First-principles data

ZrHfS3Se (P3m1, No. 156)
functional: rev-vdW-DF2
V/N: 23 Å3/atom

Zn2Y2Cu2As3P (Cm)
functional: PBEsol
V/N: 18 Å3/atom

NiZrF6 (Fm-3m, No. 225), -0.75% biaxial strain in the (001) plane
functional: r²SCAN
V/N: 16 Å3/atom

ZnTiN2 (zinc titanium nitride) (I-42d, No. 122)
functional: r²SCAN
V/N: 12 Å3/atom

Cd3Zn2Se3Te2 (Cm, No. 8)
functional: HISS
V/N: 28 Å3/atom

Mg2TiNbO6 (R3, No. 146)
functional: HSE06
V/N: 11 Å3/atom

chalcopyrite zinc germanium diarsenide (I-42d, No. 122)
functional: PBEsol
V/N: 22 Å3/atom
experiment: volume = 22.40 Å³/atom (diffraction)

NbTi3Si4 (Pm)
functional: r²SCAN
V/N: 15 Å3/atom